Calculated properties

M08-HX gives GaBP2 in P3m1, No. 156 (under biaxial strain of -1.6% in the (11-20) plane) a calculated electronic band gap of 2.61 eV.

DFT (PBEsol) gives Ga3Hf5 in P63/mcm, No. 193 an E_form of -0.48 eV atom⁻¹. Experiment gives it a formation enthalpy of -363.2 kJ/mol, or -0.4705 eV/atom (298 K, direct synthesis calorimetry).

MS-B86bl gives Ga4As3N in Pm-3m, No. 221 (remark: doubtful) a density of states within about 0.2 eV of the Fermi energy of 0.489 states/eV per atom.

DFT (PBEsol) predicts that Sn2Ga3IrScY2 in Amm2, No. 38 has a volume of 20.5 A^3/atom.

DFT (PBEsol) predicts that PtNi3Ge2 in P3m1 has an E_form of -0.32 eV atom⁻¹.

DFT (PBEsol) gives Sn2Ag2Sr in Pmmn, No. 59 (remark: doubtful) a density of states within about 0.2 eV of the Fermi energy of 0.490 states/eV per atom.

r2SCAN meta-GGA gives Lu4Sr3O9 in R3, No. 146 a volume of 15.5 A^3/atom.

DFT-LDA gives Al4Fe2Mn in R-3m, No. 166 (at 20 GPa) (remark: doubtful) a magnetic moment of 0.00 μ_B/atom.

r2SCAN+rVV10 gives tungsten(IV) selenide in Pmn21, No. 31 (at 8 GPa) a volume of 18.9 A^3/atom. Experiment gives WSe2 (P63/mmc) at ambient pressure a volume of 20.26 Å³/atom (diffraction).

PET-OMat-S (machine-learned potential) gives IrW2Ta2 in I4/mmm, No. 139 an incompressibility of 259 GPa.

SevenNet-l3i5 (machine-learned potential) predicts that PdAgB2F8 in P-3m1 has a C11 of 16.66 GPa, a C12 of 39.35 GPa, a C13 of 26.05 GPa, a C33 of 42.53 GPa and a C44 of -50.63 GPa.

SCAN+rVV10 gives W4Te3 in R-3m, No. 166 a density of states within about 0.4 eV of the Fermi energy of 0.707 states/eV per atom.